Calculations on Sn3C2Ge [Imm2] with DFT (PBEsol) yield a density ρ of 6.455 g/cm3, a ⟨d<sub>NN</sub>⟩ of 2.261 Å, a lattice parameter a of 3.759 Å, a unit cell dimension b of 11.44 Å, a unit-cell parameter c of 5.418 Å and an average distance from the Sn site to its first coordination shell of 2.224 Å. Calculations on Sn<sub>2</sub>SSe [Imma] with HSE06 hybrid DFT (remark: doubtful: it includes the strain energy of another functional's geometry) yield an energy per atom referenced to the R-3m atomic arrangement of 4.710 meV/atom. With r2SCAN+rVV10, we obtain for α-MoCl3 [C2/m] (-3.6% biaxial strain in the (001) plane) a maximum local spin moment of 1.440 μ_B. Calculations on Ta<sub>3</sub>Re<sub>7</sub> [P3m1] with DFT (PBEsol) yield a density ρ of 19.71 g/cm3, a ⟨d<sub>NN</sub>⟩ of 2.711 Å, a lattice parameter a of 2.774 Å, a unit-cell parameter c of 23.35 Å and a ⟨d⟩ from the Ta site to its 12 NNs of 2.871 Å. Calculations on HfTa<sub>4</sub>C<sub>2</sub>N<sub>3</sub> [R3m] (pressure: 8 GPa) with PET-MAD-S 1.6 (machine-learned potential) yield a mean atomic volume of 11 Å^3/atom. Calculations on L12 Ni<sub>3</sub>Pt with DFT (PBE) yield a density of states N(E) averaged over approximately E<sub>F</sub> ± 0.2 eV of 1.635 states/eV per atom, an avg. Fermi velocity v<sub>F</sub> of 2.508 10⁵ m/s, a near-E<sub>F</sub> spin polarization of -67.39 % and a maximum local spin moment of 0.719 μ_B. Calculations on SnGe<sub>5</sub>Si<sub>2</sub> [P3m1] with PW91 yield a density of states N(E) averaged over approximately E<sub>F</sub> ± 0.2 eV of 0.071 states/eV per atom. With GW (G₀W₀@PBE), we obtain for aluminum tantalate (AlTaO<sub>4</sub>) [P-4m2] a computed E<sub>g</sub> (direct) of 4.636 eV. With MACE-MPA-0 (machine-learned potential), we obtain for Sn<sub>2</sub>GeSi [R3m] a formation energy of 0.1 eV atom⁻¹. With HSE03, we obtain for Al<sub>4</sub>PAs<sub>3</sub> [Cm] a computed bandgap of 2.0 eV. Calculations on GdMn<sub>3</sub>Pb<sub>2</sub> [P6/mmm] with PBE+U yield a lattice parameter a of 9.968 Å and a unit-cell parameter c of 4.527 Å. With DFT (PBE), we obtain for rubidium hydroxide (RbOH) [Cmcm] (shear strain of +1.5% between the [010] and [001] directions) (remark: doubtful) a harmonic mean of the directional hole effective masses of 2.104 m_e. With GW (G₀W₀@LDA), we obtain for zinc-blende cadmium sulfide a computed bandgap of 2.0 eV. In the lab, it shows a band gap of 2.42 eV (sphalerite, 298 K). With PBE+D3(BJ), we obtain for diphosphorus triselenide (P<sub>2</sub>Se<sub>3</sub>) [P2<sub>1</sub>/c] a formation energy of 0.1 eV atom⁻¹. Calculations on Y<sub>2</sub>MnSe<sub>4</sub> [Fd-3m] with HSE06 hybrid DFT yield a net magnetization of 0.7 μB/atom. Calculations on VNbC2 [P4/mmm] (on the lattice of TaNbC2) with DFT (PBE) yield a Debye temperature from elastic constants of 741.9 K. Calculations on TiSnS<sub>4</sub> [P3m1] (-2.25% [11-20] uniaxial strain, lateral dimensions fixed) with PBE+D3(BJ) (remark: doubtful: the gap is so narrow that the bands may be inverted) yield an effective mass of electrons of 0.66 m_e. Calculations on GaAl<sub>2</sub>P<sub>2</sub>Sb [P3m1] with r2SCAN meta-GGA (remark: without LO-TO splitting) yield a top zone-centre optical mode of 444 cm⁻¹. With PBE+U, we obtain for NaFeTi<sub>2</sub>F<sub>11</sub> [C2/m] a lattice parameter a of 8.982 Å, a unit cell dimension b of 6.633 Å, a unit-cell parameter c of 7.491 Å and an angle β between the conventional lattice vectors a and c of 115.5 degrees. Calculations on SnPbSeTe [P4/mmm] with r2SCAN meta-GGA yield a mean atomic volume of 31 Å^3/atom. With DFT (PBE), we obtain for CsCl-type cesium bromide [Pm-3m] a lattice parameter a of 4.392 Å, a density ρ of 4.170 g/cm3 and a ⟨d<sub>NN</sub>⟩ of 3.804 Å. In experiments on it, a = 4.286 Å (CsCl type, 298 K) and the density is 4.44 g/cm³ (cubic). Calculations on ZrSi<sub>2</sub>N<sub>4</sub> [I-42d] with r2SCAN0 yield a computed bandgap of 5.1 eV. With DFT (PBEsol), we obtain for HfTa<sub>3</sub>O<sub>8</sub> [Pmmm] (-1.5% axial strain in the [010] direction) a density of states N(E) averaged over approximately E<sub>F</sub> ± 0.4 eV of 0.409 states/eV per atom, an E<sub>strain</sub> of 3.252 meV/atom and a uniaxial normal stress (compression negative) of -5.639 GPa. With RPBE, we obtain for Nb<sub>3</sub>CN<sub>2</sub> [P-3m1] (remark: doubtful: it includes the strain energy of another functional's geometry) a formation energy of -0.7 eV atom⁻¹. With DFT (PBEsol), we obtain for Cu<sub>4</sub>In<sub>3</sub>GaO<sub>8</sub> [P2/m] (+3% axial strain in the [100] direction) a mean atomic volume of 13 Å^3/atom. With DFT (PBEsol), we obtain for calcite-type indium borate [R-3c] (under biaxial strain of -1.5% in the (0001) plane, other dimensions fixed) (remark: without LO-TO splitting) a top zone-centre optical mode of 1257 cm⁻¹. With DFT (PBEsol), we obtain for hexagonal molybdenum phosphide (under biaxial strain of -1.2% in the (0001) plane) a lattice strain perpendicular to the (0001) planes of 0.779 %. With DFT (PBEsol), we obtain for a sheet of Mo2SeTe3 a lattice parameter a of 3.428 Å, a unit cell dimension b of 5.931 Å, a ⟨d<sub>NN</sub>⟩ of 2.610 Å, a vertical distance between the top and bottom atoms of 3.676 Å, a shortest Se–neighbor distance in the first coordination shell of 2.521 Å and a distance from selenium to the furthest atom in its first coordination sphere of 2.531 Å. With rev-vdW-DF2, we obtain for copper(II) selenide (CuSe) [P6<sub>3</sub>mc] a mean atomic volume of 20 Å^3/atom. In experiments on CuSe (P63/mmc), the volume is 19.31 Å³/atom (diffraction). Calculations on Ir<sub>2</sub>Pt<sub>2</sub>AlAs [P4mm] with DFT (PBEsol) yield a mean atomic volume of 15 Å^3/atom. With r2SCAN meta-GGA, we obtain for Ga5BN4P2 [P3m1] (on the lattice of Ga5BN4As2) a density of states N(E) averaged over approximately E<sub>F</sub> ± 0.4 eV of 0.041 states/eV per atom. Calculations on Ta<sub>3</sub>WVC<sub>5</sub> [R3m] with DFT (PBEsol) yield a density of states N(E) averaged over approximately E<sub>F</sub> ± 0.2 eV of 0.413 states/eV per atom.